When MgZnSe2 (R3m) is calculated with r²SCAN+rVV10, the volume per atom is 24 Å^3/atom.
We ran BEEF-vdW on LiScPt (Cmcm) and found that its volume per atom is 17 Å^3/atom.
We ran r²SCAN on ThOsSb3 (Pbcm) and found that its volume per atom is 25 Å^3/atom.
We ran r²SCAN on LiRu7Rh4 (P-6m2) and found that its volume per atom is 14 Å^3/atom.
When Ga2Te5 (I4/m) is calculated with r²SCAN+rVV10, the volume per atom is 31 Å^3/atom.
We ran r²SCAN+rVV10 on CaPo (P63/mmc) and found that its volume per atom is 35 Å^3/atom.
We ran r²SCAN on YPtSb (F-43m) and found that its volume per atom is 24 Å^3/atom. As measured, it has a volume of 23.05 Å³/atom (diffraction).
When VB2O5 (C2) is calculated with r²SCAN+U, the volume per atom is 10 Å^3/atom.
When Si3P4 (P21/m) is calculated with r²SCAN, the volume per atom is 30 Å^3/atom.
When CaRe2O8 (P213) is calculated with r²SCAN, the volume per atom is 20 Å^3/atom.
When SrTa2O6 (P-31m) is calculated with HSE, the volume per atom is 14 Å^3/atom. In the lab, SrTa2O6 (Pnma) shows a volume of 13.12 Å³/atom (diffraction).
When Fe2Pd (I4/mmm) is calculated with r²SCAN, the volume per atom is 13 Å^3/atom.
We ran r²SCAN+U on Tl3Cu2V2O8 (P-1) and found that its volume per atom is 18 Å^3/atom.
We ran r²SCAN on Li2IrAg (Fm-3m) and found that its volume per atom is 13 Å^3/atom.
We ran r²SCAN on Pd3Ag2Zn (P4/mmm) and found that its volume per atom is 15 Å^3/atom.
When ScHf3N4 (P4/nmm) is calculated with DFT-LDA, the volume per atom is 11 Å^3/atom.